Relaxed structures from a DFT study of interstitial Fe in Y3Al5O12 (Ia-3d)

They can include metastable forms and reference structures, such as a clean host or a free molecule. Learned potentials proposed many of the starting structures, and made any amorphous part.

A periodic cell (Al40FeO96Y24, charge +4, atomic moments summing to 3.8 μB), relaxed in r2SCAN:
161
Lattice="0 0 -12.0104 0 12.0104 0 12.0104 0 0" pbc="T T T"
Al 5.978 0.027 -12.005
Al 9.026 1.5 -11.979
Al 3 4.495 -11.992
O 0.651 7.754 -11.704
O 5.368 1.804 -11.622
O 6.636 4.218 -11.646
O 7.764 0.406 -11.416
O 4.218 5.616 -11.387
O 10.244 6.412 -11.371
O 11.47 10.295 -11.364
O 1.756 11.661 -11.389
O 9.646 2.653 -10.771
O 8.355 8.608 -10.806
O 3.593 9.373 -10.794
O 2.384 3.353 -10.745
Y 0.009 3.153 -10.575
Al 6.038 3.008 -10.52
Al 0.215 8.881 -10.52
Y 5.972 9.004 -10.51
O 0.352 5.407 -10.236
O 6.349 6.616 -10.219
O 5.654 11.421 -10.218
O 11.453 0.478 -10.077
O 9.182 10.736 -9.702
O 3.379 1.227 -9.577
O 8.618 4.816 -9.619
O 2.608 7.213 -9.609
Al 10.877 10.773 -9.633
O 7.242 2.4 -9.375
O 4.843 3.626 -9.368
O 10.861 8.784 -9.385
O 1.288 9.618 -9.355
Al 4.562 0.018 -8.989
Y 7.524 0.012 -9.026
Al 3.159 3.03 -9.045
Al 8.941 3.097 -9.034
Al 1.497 5.991 -9.018
Y 4.507 6.011 -9
Al 7.484 6.029 -9.012
Y 10.474 5.984 -9.01
Al 3.055 8.976 -8.991
Al 8.857 8.991 -8.993
Y 1.672 11.914 -9.035
O 0.844 2.109 -8.645
O 10.792 3.676 -8.645
O 4.777 8.366 -8.628
O 7.154 9.599 -8.623
Fe 11.114 1.098 -8.392
O 9.378 1.299 -8.384
O 2.549 4.707 -8.423
O 8.671 7.225 -8.44
O 3.442 10.79 -8.39
O 11.605 11.286 -7.951
O 5.661 0.642 -7.781
O 6.381 5.406 -7.786
O 0.339 6.607 -7.817
Y 6.031 3.014 -7.482
Al 0.025 3.213 -7.501
Al 5.969 8.991 -7.483
Y 0.079 8.888 -7.435
O 3.51 2.615 -7.251
O 8.4 3.369 -7.209
O 2.407 8.627 -7.213
O 9.587 9.365 -7.247
O 1.718 0.325 -6.613
O 11.321 1.746 -6.639
O 10.234 5.617 -6.61
O 4.207 6.353 -6.621
O 7.785 11.65 -6.624
O 6.61 7.784 -6.366
O 5.378 10.219 -6.362
O 0.629 4.236 -6.3
Al 2.951 1.481 -6.011
Y 3.029 4.498 -5.959
Al 9.014 4.5 -5.984
Al 6.005 6.001 -5.997
Al 11.993 6.011 -5.953
Al 3.012 7.49 -5.992
Y 8.985 7.506 -5.986
Y 3.041 10.484 -5.974
Al 9.002 10.507 -6.037
Al 5.981 12.004 -6.006
Y 8.874 1.5 -5.898
Al 0.033 11.893 -5.895
O 6.594 1.786 -5.615
O 5.381 4.204 -5.637
O 11.391 7.768 -5.611
O 0.583 10.171 -5.635
O 10.24 11.66 -5.461
O 4.186 0.372 -5.421
O 7.795 5.624 -5.388
O 1.774 6.378 -5.401
O 2.358 2.609 -4.785
O 9.652 3.342 -4.793
O 3.598 8.628 -4.779
O 8.41 9.392 -4.796
Al 5.976 3.002 -4.484
Y 6.005 9.006 -4.491
Al 11.983 8.978 -4.475
Y 0.007 3.012 -4.44
O 0.338 0.611 -4.228
O 11.634 5.383 -4.197
O 5.623 6.599 -4.217
O 6.346 11.413 -4.223
O 8.619 1.205 -3.603
O 3.352 4.777 -3.601
O 9.371 7.229 -3.601
O 2.603 10.791 -3.623
O 4.761 2.392 -3.36
O 7.217 3.587 -3.37
O 10.783 9.633 -3.368
O 1.189 8.394 -3.348
Y 4.483 0.001 -3.001
Al 7.463 0.003 -3
Al 2.99 2.991 -2.991
Al 8.997 3 -2.982
Y 1.499 6.003 -2.99
Al 4.496 5.995 -2.998
Y 7.49 6.003 -3.001
Al 10.492 6.005 -2.999
Al 2.994 9.006 -2.998
Al 8.993 9.007 -3.011
Al 1.486 12.003 -3.006
Y 10.46 11.999 -2.99
O 10.786 2.359 -2.623
O 1.188 3.588 -2.627
O 7.218 8.412 -2.62
O 4.766 9.618 -2.629
O 2.589 1.209 -2.373
O 9.371 4.779 -2.403
O 3.361 7.217 -2.393
O 8.605 10.801 -2.401
O 6.343 0.612 -1.782
O 5.625 5.389 -1.78
O 11.624 6.623 -1.79
O 0.347 11.385 -1.784
Y 5.998 3.002 -1.499
Al 11.981 2.992 -1.501
Al 5.978 9.001 -1.506
Y 12.001 8.991 -1.528
O 8.427 2.621 -1.2
O 3.578 3.359 -1.199
O 9.643 8.674 -1.195
O 2.366 9.388 -1.21
O 10.226 0.313 -0.552
O 1.78 5.607 -0.601
O 7.803 6.376 -0.615
O 4.192 11.655 -0.587
O 11.386 4.239 -0.404
O 5.389 7.783 -0.37
O 6.564 10.233 -0.374
O 0.54 1.795 -0.309
Al 0.018 0.021 -0.091
Y 8.818 10.498 -0.074
Y 3.019 1.506 -0.015
Y 8.987 4.516 -0.035
Al 6.008 6 -0.001
Al 12.003 6.004 -0.043
Y 3.05 7.485 -0.045
Al 9.011 7.511 -0.006
Al 2.993 10.507 -0.002

A periodic cell (Al40FeO96Y24), relaxed in r2SCAN:
161
Lattice="0 0 -12.0104 0 12.0104 0 12.0104 0 0" pbc="T T T"
Y 3.007 7.518 -12.008
Al 9.004 7.512 -12.007
Al 3.005 10.525 -11.996
Y 8.998 10.511 -12.005
O 5.419 1.803 -11.658
O 0.599 7.788 -11.652
O 6.616 4.227 -11.647
O 11.402 10.22 -11.627
O 1.761 11.672 -11.481
O 7.795 0.376 -11.406
O 4.235 5.658 -11.422
O 10.22 6.382 -11.405
O 9.594 2.651 -10.811
O 2.444 3.438 -10.803
O 8.398 8.64 -10.79
O 3.605 9.386 -10.777
Al 6.013 3.012 -10.517
Y 11.986 3.06 -10.55
Y 6.015 9.012 -10.506
Al 11.991 8.979 -10.511
O 11.575 0.638 -10.274
O 0.369 5.418 -10.229
O 6.387 6.61 -10.228
O 5.647 11.415 -10.233
Fe 1.5 1.002 -10.011
O 3.437 1.264 -9.644
O 8.637 4.791 -9.615
O 2.659 7.187 -9.617
O 9.371 10.796 -9.612
O 7.219 2.398 -9.383
O 4.815 3.631 -9.371
O 10.78 8.393 -9.369
O 1.227 9.461 -9.364
Al 4.514 0.006 -9.021
Y 7.507 0.003 -9.011
Al 10.5 0.013 -9.015
Al 3.036 3.043 -9.017
Al 9.002 3.004 -9.018
Al 1.509 5.992 -9.008
Y 4.523 5.989 -9.015
Al 7.509 6.005 -9.008
Y 10.502 5.993 -9.012
Al 3.054 8.931 -8.99
Al 9.001 9.007 -9
O 1.241 2.472 -8.669
O 10.786 3.605 -8.639
O 4.82 8.351 -8.635
O 7.217 9.615 -8.633
Y 1.503 11.526 -8.522
O 9.366 1.226 -8.413
O 2.651 4.799 -8.38
O 8.637 7.217 -8.401
O 3.525 10.715 -8.353
O 5.643 0.604 -7.793
O 6.383 5.401 -7.79
O 0.371 6.593 -7.789
O 11.49 11.357 -7.714
Y 6.015 2.998 -7.508
Al 12.008 2.989 -7.523
Y 11.974 8.918 -7.47
Al 6.01 9 -7.498
O 3.61 2.619 -7.217
O 8.395 3.369 -7.226
O 2.419 8.626 -7.199
O 9.597 9.351 -7.203
O 10.22 5.631 -6.613
O 4.226 6.367 -6.598
O 7.797 11.635 -6.612
O 1.776 0.357 -6.458
O 11.408 1.77 -6.383
O 0.6 4.203 -6.385
O 6.618 7.786 -6.367
O 5.416 10.206 -6.348
Al 3.023 1.504 -5.976
Y 8.998 1.499 -6.01
Y 3.009 4.499 -6.008
Al 9.002 4.499 -6.014
Al 6.008 5.999 -6.003
Al 12.006 5.979 -6
Al 3.01 7.487 -5.988
Y 8.993 7.495 -5.997
Al 9.003 10.501 -5.997
Al 6.013 12.002 -6.004
Y 3.04 10.473 -5.914
Al 11.96 11.993 -5.928
O 6.616 1.782 -5.637
O 5.402 4.211 -5.641
O 11.403 7.764 -5.609
O 0.584 10.202 -5.623
O 4.234 0.361 -5.389
O 7.791 5.627 -5.398
O 1.782 6.362 -5.399
O 10.194 11.638 -5.349
O 2.404 2.645 -4.785
O 9.608 3.367 -4.804
O 3.611 8.612 -4.76
O 8.395 9.37 -4.783
Al 6.009 3 -4.509
Y 12.006 3 -4.515
Y 6.02 9 -4.492
Al 12.004 8.991 -4.484
O 0.344 0.61 -4.185
O 11.637 5.386 -4.218
O 5.642 6.611 -4.216
O 6.376 11.404 -4.213
O 8.627 1.221 -3.607
O 3.378 4.803 -3.617
O 9.371 7.219 -3.608
O 2.632 10.792 -3.589
O 4.793 2.398 -3.378
O 7.219 3.613 -3.381
O 1.22 8.402 -3.359
O 10.787 9.602 -3.365
Al 1.494 0.001 -2.989
Y 4.512 0.004 -2.989
Al 7.504 0.001 -3.002
Y 10.49 0.009 -2.986
Al 3.006 3.017 -3.015
Al 9.001 3.007 -3.013
Y 1.501 6.005 -3.003
Al 4.508 6.011 -3.001
Y 7.506 6.003 -3.001
Al 10.505 6.004 -3.009
Al 3.008 9.003 -2.975
Al 9.006 9.006 -2.997
O 10.779 2.415 -2.656
O 1.214 3.621 -2.652
O 7.222 8.4 -2.624
O 4.794 9.616 -2.627
O 2.634 1.222 -2.414
O 9.37 4.793 -2.406
O 3.376 7.221 -2.383
O 8.63 10.793 -2.398
O 6.376 0.608 -1.788
O 5.642 5.409 -1.79
O 11.636 6.62 -1.8
O 0.351 11.383 -1.797
Y 6.013 3.015 -1.509
Al 11.992 3.027 -1.533
Al 6.011 9.016 -1.496
Y 12.004 9.011 -1.496
O 8.397 2.64 -1.225
O 3.617 3.407 -1.246
O 9.611 8.644 -1.209
O 2.402 9.387 -1.199
O 10.198 0.364 -0.629
O 1.789 5.654 -0.618
O 7.794 6.384 -0.61
O 4.227 11.642 -0.601
O 0.558 1.796 -0.436
O 11.396 4.249 -0.404
O 5.405 7.806 -0.364
O 6.618 10.229 -0.367
Y 3.027 1.543 -0.057
Al 6.011 0.01 -0.001
Al 11.977 0.01 -0.04
Al 9 1.51 -0.009
Al 3.021 4.535 -0.024
Y 9 4.512 -0.012
Al 6.013 6.016 -0.004
Al 12.007 6.018 -0.014

A periodic cell (Al40FeO96Y24, charge +1, atomic moments summing to 2.9 μB), relaxed in r2SCAN:
161
Lattice="0 0 -12.0104 0 12.0104 0 12.0104 0 0" pbc="T T T"
Al 5.999 0.004 -11.995
Y 2.998 1.505 -12.003
Al 9.009 1.499 -12.007
Al 3.005 4.504 -12.007
Y 9.01 4.495 -12.006
Al 6.012 6.007 -12.004
Y 3.006 7.502 -11.999
Al 9.001 7.499 -12.005
Al 3.001 10.51 -11.996
Y 9.003 10.512 -12.004
O 5.387 1.787 -11.626
O 6.62 4.217 -11.634
O 0.618 7.783 -11.637
O 11.401 10.221 -11.639
O 7.792 0.368 -11.399
O 4.219 5.643 -11.403
O 10.22 6.371 -11.409
O 1.787 11.641 -11.4
O 9.618 2.628 -10.797
O 2.397 3.375 -10.795
O 8.394 8.635 -10.796
O 3.622 9.377 -10.789
Y 0.004 3.003 -10.513
Al 6.006 3.005 -10.512
Al 0.011 9.005 -10.516
Y 6.009 9.009 -10.507
O 11.642 0.608 -10.233
O 0.378 5.399 -10.229
O 6.371 6.62 -10.225
O 5.639 11.398 -10.22
O 3.369 1.21 -9.617
O 8.64 4.788 -9.622
O 2.645 7.225 -9.612
O 9.376 10.796 -9.627
O 7.222 2.393 -9.383
O 4.786 3.614 -9.388
O 10.805 8.379 -9.409
O 1.223 9.623 -9.389
Y 1.494 0.001 -9.024
Y 7.515 0.003 -9.022
Al 10.511 0.004 -9.026
Al 2.999 3.005 -9.014
Al 9.015 3.002 -9.015
Al 1.505 6.006 -9.017
Y 4.5 6.007 -9.02
Al 7.51 6.002 -9.024
Y 10.515 6.002 -9.024
Al 3.011 9.017 -9.011
Al 9.02 8.993 -9.039
Al 4.498 12.006 -9.019
O 1.217 2.399 -8.644
O 10.799 3.615 -8.649
O 4.802 8.42 -8.606
O 7.231 9.609 -8.617
O 9.382 1.215 -8.408
O 2.64 4.799 -8.4
O 8.635 7.214 -8.405
O 3.382 10.796 -8.379
O 5.63 0.596 -7.799
O 6.37 5.394 -7.811
O 0.377 6.612 -7.798
O 11.629 11.404 -7.798
Al 0.003 3.013 -7.517
Y 6.009 3.028 -7.542
Y 0.011 8.986 -7.531
Al 6.035 8.996 -7.47
O 9.684 9.345 -7.305
O 3.599 2.63 -7.235
O 8.415 3.38 -7.235
O 2.375 8.65 -7.249
O 1.771 0.368 -6.63
O 10.23 5.638 -6.619
O 4.208 6.406 -6.581
O 7.845 11.653 -6.622
O 11.416 1.806 -6.384
O 0.602 4.221 -6.381
O 6.601 7.749 -6.33
O 5.461 10.187 -6.239
Al 9.224 10.549 -6.151
Al 2.9 7.477 -6.062
Al 0.019 0.029 -6.013
Al 5.922 0.158 -6.027
Al 2.969 1.513 -6.028
Y 9.026 1.531 -6.009
Y 2.992 4.492 -6.008
Al 9.022 4.501 -6.016
Al 6.022 5.922 -6.039
Al 12 5.994 -6.006
Y 9.027 7.484 -6.028
Y 2.943 10.521 -6.005
O 6.614 1.848 -5.693
O 5.374 4.193 -5.677
O 11.412 7.791 -5.631
O 0.597 10.219 -5.637
O 4.176 0.377 -5.429
O 7.798 5.616 -5.412
O 1.753 6.341 -5.404
O 10.287 11.702 -5.415
Fe 7.189 10.184 -5.056
O 2.383 2.627 -4.799
O 9.62 3.383 -4.792
O 3.381 8.615 -4.795
O 8.83 9.369 -4.82
Al 5.997 3.015 -4.514
Y 12.008 3.006 -4.504
Al 12 9.008 -4.489
Y 5.513 8.511 -4.429
O 0.384 0.619 -4.216
O 11.63 5.392 -4.212
O 5.602 6.369 -4.206
O 6.357 11.721 -4.209
O 8.669 1.245 -3.602
O 3.329 4.751 -3.603
O 9.371 7.197 -3.581
O 2.611 10.801 -3.598
O 4.787 2.402 -3.382
O 7.217 3.602 -3.377
O 1.181 8.382 -3.335
O 10.839 9.632 -3.307
Al 1.495 0.017 -2.991
Y 4.487 0.007 -2.974
Y 10.521 0.001 -3.004
Al 2.987 2.988 -3.002
Al 9.02 3.005 -2.998
Y 1.481 5.996 -3.002
Y 7.521 5.963 -2.989
Al 10.508 5.989 -2.988
Al 2.903 9.029 -2.956
Al 9.049 8.983 -2.984
Al 7.521 0.101 -2.938
Al 4.468 5.886 -2.936
O 7.162 8.396 -2.751
O 10.799 2.399 -2.629
O 1.209 3.598 -2.63
O 4.735 9.618 -2.631
O 2.638 1.218 -2.389
O 9.376 4.774 -2.386
O 3.405 7.212 -2.433
O 8.602 10.799 -2.442
O 5.641 5.367 -1.752
O 11.634 6.603 -1.776
O 0.374 11.418 -1.777
O 6.36 0.629 -1.742
Y 6.001 2.997 -1.49
Al 12.009 2.999 -1.497
Al 6.014 9.027 -1.531
Y 12.003 9.003 -1.477
O 8.396 2.623 -1.215
O 3.61 3.375 -1.215
O 9.576 8.641 -1.213
O 2.378 9.371 -1.192
O 10.213 0.361 -0.614
O 1.799 5.64 -0.616
O 7.792 6.374 -0.616
O 4.214 11.637 -0.6
O 0.607 1.786 -0.367
O 11.408 4.217 -0.367
O 5.416 7.802 -0.39
O 6.615 10.227 -0.384
Al -0.001 0.002 -0.003
Al 0.004 6.001 0

A periodic cell (Al40FeO96Y24, charge +3, atomic moments summing to 4.8 μB), relaxed in r2SCAN:
161
Lattice="0 0 -12.0104 0 12.0104 0 12.0104 0 0" pbc="T T T"
Al 9.023 1.494 -11.982
O 0.652 7.75 -11.711
O 5.378 1.8 -11.648
O 6.629 4.22 -11.649
O 7.772 0.387 -11.418
O 4.227 5.629 -11.409
O 10.25 6.397 -11.388
O 11.459 10.268 -11.356
O 1.785 11.663 -11.406
O 9.62 2.63 -10.757
O 2.4 3.371 -10.796
O 8.371 8.609 -10.819
O 3.602 9.371 -10.803
Y 0.056 3.097 -10.569
Al 5.984 3.022 -10.526
Al 0.175 8.844 -10.503
Y 5.987 8.993 -10.518
O 11.606 0.564 -10.169
O 0.351 5.39 -10.213
O 6.373 6.604 -10.229
O 5.659 11.397 -10.236
O 9.255 10.732 -9.712
Al 10.944 10.928 -9.716
O 3.421 1.213 -9.615
O 8.67 4.809 -9.594
O 2.607 7.225 -9.624
O 7.189 2.429 -9.392
O 4.781 3.625 -9.379
O 10.844 8.575 -9.389
O 1.257 9.625 -9.368
Al 4.566 -0.001 -9.011
Al 3.041 3.007 -9.02
Al 8.896 3.063 -9.015
Al 1.508 6 -9.01
Y 4.506 6 -9.012
Al 7.498 6.012 -9.011
Y 10.496 6.032 -9.013
Al 3.046 8.989 -9.004
Al 8.918 8.981 -9.011
Y 1.667 11.991 -9.021
Y 7.523 11.988 -9.019
O 1.221 2.348 -8.668
O 10.836 3.42 -8.614
O 4.788 8.378 -8.641
O 7.192 9.597 -8.637
Fe 10.957 1.136 -8.38
O 2.596 4.764 -8.398
O 8.661 7.222 -8.433
O 3.427 10.791 -8.408
O 9.19 1.291 -8.293
O 11.587 11.314 -8.023
O 5.664 0.608 -7.789
O 6.376 5.405 -7.797
O 0.357 6.618 -7.809
Y 5.988 3.002 -7.506
Al 0.176 3.145 -7.5
Y 0.054 8.93 -7.461
Al 5.991 8.991 -7.499
O 9.614 9.369 -7.251
O 3.582 2.626 -7.224
O 8.372 3.405 -7.204
O 2.407 8.635 -7.223
O 1.762 0.332 -6.626
O 11.493 1.739 -6.569
O 10.248 5.62 -6.639
O 4.225 6.372 -6.617
O 7.776 11.62 -6.6
O 6.629 7.79 -6.375
O 5.381 10.207 -6.374
O 0.653 4.261 -6.313
Al 2.989 1.488 -6.008
Y 3.046 4.512 -5.967
Al 9.025 4.51 -5.996
Al 0.004 6.022 -5.973
Al 6.019 6.007 -6.007
Al 3.019 7.502 -6.002
Y 9.002 7.512 -5.994
Y 3.04 10.489 -5.992
Al 9.027 10.514 -6.039
Al 5.99 11.988 -6.01
Y 8.847 1.513 -5.915
Al 0.051 11.968 -5.899
O 0.576 10.212 -5.655
O 6.586 1.779 -5.622
O 5.401 4.22 -5.638
O 11.405 7.786 -5.622
O 10.248 11.689 -5.475
O 4.203 0.36 -5.413
O 7.813 5.641 -5.39
O 1.79 6.392 -5.397
O 2.373 2.613 -4.793
O 9.651 3.348 -4.803
O 3.606 8.637 -4.786
O 8.436 9.392 -4.801
Y 0.004 3.015 -4.476
Al 5.989 3.009 -4.497
Y 6.015 9.005 -4.503
Al 11.999 9.004 -4.493
O 0.358 0.611 -4.202
O 11.636 5.393 -4.217
O 5.64 6.611 -4.222
O 6.357 11.4 -4.222
O 8.627 1.207 -3.601
O 3.369 4.784 -3.612
O 9.386 7.232 -3.605
O 2.611 10.792 -3.619
O 4.777 2.394 -3.374
O 7.231 3.591 -3.38
O 1.198 8.406 -3.359
O 10.8 9.643 -3.373
Y 4.496 0 -3.006
Y 10.479 0 -2.987
Al 3.002 2.996 -3.005
Al 9.01 3.004 -2.989
Y 1.506 6.003 -3.008
Al 4.508 6.002 -3.008
Y 7.506 6.006 -3.008
Al 10.505 6.006 -3.007
Al 3.004 9.008 -3.005
Al 9.012 9.009 -3.02
Al 1.5 12.002 -2.986
Al 7.478 12.008 -3.006
O 1.201 3.605 -2.651
O 10.795 2.373 -2.634
O 7.234 8.415 -2.63
O 4.779 9.612 -2.638
O 2.614 1.212 -2.381
O 9.384 4.782 -2.405
O 3.368 7.218 -2.402
O 8.623 10.799 -2.407
O 6.361 0.61 -1.79
O 5.641 5.395 -1.794
O 11.638 6.617 -1.798
O 0.356 11.386 -1.765
Y 6.011 3.002 -1.509
Al 12 3.01 -1.52
Y 0.008 9 -1.529
Al 5.992 8.999 -1.516
O 8.435 2.622 -1.204
O 3.605 3.37 -1.225
O 9.658 8.667 -1.205
O 2.379 9.386 -1.217
O 10.236 0.318 -0.553
O 1.787 5.613 -0.612
O 7.815 6.369 -0.621
O 4.213 11.645 -0.605
O 0.585 1.809 -0.36
O 11.4 4.227 -0.391
O 5.403 7.784 -0.38
O 6.586 10.226 -0.386
Al 0.045 0.059 -0.064
Y 8.843 10.492 -0.084
Al 5.989 0.019 -0.004
Y 3.041 1.512 -0.021
Al 3.017 4.502 -0.009
Y 9.002 4.503 -0.017
Al 0.002 5.991 -0.043
Al 6.018 6 -0.009
Y 3.049 7.49 -0.043
Al 9.024 7.504 -0.017
Al 3.007 10.51 -0.007

A periodic cell (Al40FeO96Y24, charge +5, atomic moments summing to 2.9 μB), relaxed in r2SCAN:
161
Lattice="0 0 -12.0104 0 12.0104 0 12.0104 0 0" pbc="T T T"
Al 9.017 1.503 -11.992
Al 3.009 4.501 -11.997
O 0.635 7.772 -11.684
O 5.377 1.802 -11.633
O 6.655 4.219 -11.631
O 7.762 0.404 -11.424
O 4.225 5.618 -11.383
O 10.246 6.425 -11.387
O 1.752 11.674 -11.398
O 11.471 10.356 -11.33
O 9.607 2.659 -10.773
O 2.391 3.351 -10.757
O 8.359 8.617 -10.815
O 3.568 9.375 -10.79
Y 0.048 3.122 -10.615
Al 6.034 3.002 -10.523
Al 0.198 8.919 -10.512
Y 5.974 8.995 -10.518
O 0.313 5.364 -10.194
O 6.375 6.599 -10.218
O 5.651 11.409 -10.227
O 11.427 0.631 -10.088
O 9.185 10.748 -9.718
Al 10.865 10.903 -9.673
O 3.401 1.221 -9.595
O 8.717 4.83 -9.559
O 2.602 7.21 -9.61
O 7.238 2.385 -9.373
O 4.844 3.622 -9.369
O 10.849 8.726 -9.388
O 1.254 9.657 -9.324
Al 8.904 3.082 -9.052
Y 10.48 6.156 -9.058
Al 4.564 0.008 -8.994
Al 3.158 3.018 -9.049
Al 1.5 5.979 -9.02
Y 4.519 6.006 -9.006
Al 7.506 6.02 -9.001
Al 3.055 8.975 -8.99
Al 8.868 9.013 -9.002
Y 1.695 11.933 -9.035
Y 7.493 11.994 -9.033
O 0.977 2.113 -8.648
O 10.823 3.237 -8.61
O 4.783 8.363 -8.639
O 7.161 9.611 -8.629
Fe 11.109 1.259 -8.417
O 2.545 4.696 -8.421
O 8.651 7.257 -8.433
O 3.444 10.786 -8.393
O 9.403 1.198 -8.349
O 11.535 11.501 -8.005
O 5.659 0.634 -7.785
O 6.398 5.385 -7.791
O 0.349 6.622 -7.826
Y 6.016 3 -7.481
Al 0.189 3.16 -7.464
Al 5.977 8.986 -7.49
Y 0.083 8.869 -7.444
O 9.627 9.392 -7.261
O 3.522 2.615 -7.249
O 8.421 3.327 -7.231
O 2.412 8.627 -7.217
O 10.259 5.587 -6.687
O 1.738 0.321 -6.618
O 11.415 1.724 -6.607
O 4.222 6.353 -6.633
O 7.789 11.65 -6.631
O 6.621 7.779 -6.375
O 5.385 10.214 -6.371
O 0.657 4.26 -6.296
Al 2.969 1.478 -6.007
Al 9.036 4.488 -6.022
Al 6.02 5.997 -6.005
Al 12.004 6.018 -5.965
Al 3.027 7.49 -5.999
Y 8.987 7.509 -5.989
Y 3.052 10.485 -5.979
Al 9.018 10.516 -6.044
Al 5.984 11.997 -6.008
Y 8.859 1.497 -5.865
Y 3.059 4.505 -5.945
Al 0.036 11.945 -5.891
O 0.55 10.195 -5.685
O 6.594 1.784 -5.614
O 5.395 4.202 -5.642
O 11.387 7.765 -5.624
O 10.238 11.683 -5.455
O 4.198 0.368 -5.418
O 7.823 5.617 -5.416
O 1.786 6.382 -5.407
O 2.362 2.61 -4.791
O 9.661 3.347 -4.807
O 3.608 8.628 -4.786
O 8.421 9.392 -4.814
Al 5.985 3.004 -4.483
Y 6.008 8.999 -4.498
Al 11.981 8.995 -4.501
Y 0.006 3.028 -4.439
O 0.346 0.625 -4.222
O 11.633 5.391 -4.217
O 5.638 6.592 -4.223
O 6.358 11.407 -4.23
O 8.622 1.211 -3.598
O 3.363 4.781 -3.607
O 9.377 7.233 -3.613
O 2.604 10.79 -3.637
O 4.768 2.394 -3.362
O 7.228 3.596 -3.377
O 1.192 8.404 -3.376
O 10.786 9.638 -3.384
Al 7.467 0.002 -3.003
Al 2.999 2.996 -2.997
Al 9.003 3.01 -2.986
Y 1.509 6.008 -3.007
Al 4.506 5.997 -2.998
Y 7.499 6.005 -3.007
Al 10.5 6.013 -3.01
Al 3.002 9.007 -3.007
Al 8.998 9.01 -3.024
Al 1.497 12.005 -3.016
Y 4.49 12.008 -3.009
Y 10.467 11.998 -3.003
O 10.791 2.369 -2.631
O 1.193 3.606 -2.634
O 7.225 8.416 -2.627
O 4.77 9.618 -2.637
O 2.598 1.212 -2.38
O 9.385 4.785 -2.405
O 3.363 7.215 -2.396
O 8.614 10.803 -2.411
O 6.348 0.614 -1.788
O 5.635 5.39 -1.78
O 11.638 6.622 -1.798
O 0.353 11.372 -1.804
Y 0 8.978 -1.553
Y 6.007 3.011 -1.505
Al 11.984 3.008 -1.515
Al 5.979 8.997 -1.514
O 8.429 2.627 -1.211
O 3.583 3.367 -1.206
O 9.657 8.681 -1.205
O 2.362 9.387 -1.217
O 10.237 0.324 -0.553
O 1.775 5.617 -0.576
O 7.808 6.377 -0.62
O 4.195 11.65 -0.594
O 11.39 4.239 -0.399
O 5.392 7.785 -0.368
O 6.566 10.23 -0.381
O 0.559 1.798 -0.344
Al 0.042 0.031 -0.144
Y 8.812 10.499 -0.099
Al 5.979 0.022 -0.008
Y 3.046 1.508 -0.032
Y 8.996 4.521 -0.048
Al 6.015 5.999 -0.002
Al 12.002 6.01 -0.046
Y 3.054 7.49 -0.044
Al 9.009 7.523 -0.023
Al 2.989 10.51 -0.009
